| compound | symmetry | method | volume [Å³ per atom] | measured |
|---|---|---|---|---|
| Pd18Ta2CdMg3 | I4mm | MACE-MPA-0 (machine-learned potential) | 16 | - |
| rubidium metaphosphate | P21/c | PBEsol | 17 | volume = 16.50 Å³/atom (diffraction) |
| Cd7ZnS2Se4Te2 | Imm2 | PBEsol | 28 | - |
| yttrium oxybromide | P4/nmm | MACE-MPA-0 (machine-learned potential) | 21 | - |